First-principles data

Within DFT-PBEsol, W3Ge2Si4 (I4/mmm) (biaxial ε_∥ = +1.5%, (001) plane) is found to have an average volume per atom of 14 Å3/atom.
Y2ScBN4 (Cm) was studied in DFT-PBE, where its orientationally averaged effective hole mass (harmonic average) equals 1.788 m0.
Experiment gives unstrained SrC2 (I4/mmm) a volume of 19.09 Å³/atom (diffraction). Within DFT-PBEsol, tetragonal SrC2 (I4/mmm) (uniaxial [110] strain of +3%) is found to have an average volume per atom of 19 Å3/atom.
Experiment gives GaAs (P63mc) a highest zone-centre phonon of 267 cm⁻¹ (nanostructure, Raman scattering at room temperature). wurtzite GaAs (P6_3mc) (biaxial ε_∥ = +1.5%, (0001) plane) was studied in GFN1-xTB (tight binding) (remark: without LO-TO splitting), where its highest-frequency Γ mode without LO–TO splitting equals 207 cm⁻¹.
In experiments on CdI2 (P3m1) at ambient pressure, the volume is 35.47 Å³/atom (diffraction). Within rev-vdW-DF2, CdI2 (R-3m) (P = 3 GPa) is found to have an average volume per atom of 32 Å3/atom.
MnFeCo3Ni3 (P-4m2) (+3.6% biaxial strain in the (001) plane) was studied in DFT-PBEsol, where its average volume per atom equals 11 Å3/atom.
Within DFT-PBEsol, NaLiFe2F6 (Amm2) (uniaxial [001] strain of +2%) is found to have a magnetization M of 0.8 μB per atom.
Pt10Tl2AsP (Pmmm) (uniaxial [100] strain of -0.8%) was studied in revPBE, where its density of states within about 0.4 eV of the Fermi energy equals 0.243 states/eV per atom.
Within AM05, Cu3Au-type PdAu3 is found to have an average volume per atom of 16 Å3/atom.
Within DFT-PBEsol, Mo2CSi (R-3m) is found to have a density of states within about 0.2 eV of the Fermi energy of 0.758 states/eV per atom and a mean magnitude of the group velocity on the Fermi surface of 4.017 10⁵ m/s.
Within DFT-r2SCAN, SnSi4C5 (I-4m2) is found to have a formation energy of -0.1 eV per atom.
Within PBE+D3(BJ), InVP2Br2 (P-6m2) (-1% biaxial strain in the (0001) plane) is found to have an average volume per atom of 22 Å3/atom.
Within Stillinger-Weber (force field), HgZnS2 (P3m1) (biaxial ε_∥ = +2%, (11-20) plane) is found to have an average volume per atom of 23 Å3/atom.
Within DFT (LDA), MgScSe2I (I-4m2) (P = 3 GPa) is found to have an average volume per atom of 26 Å3/atom.
Within MACE-MPA-0 (machine-learned potential), delafossite AgTaN2 (biaxial ε_∥ = +2%, (0001) plane) is found to have an average volume per atom of 14 Å3/atom.
Na2HCl (R-3m) (+1% biaxial strain in the (0001) plane) was studied in DFT-PBEsol, where its strain component in the direction normal to (0001) equals -0.601 %.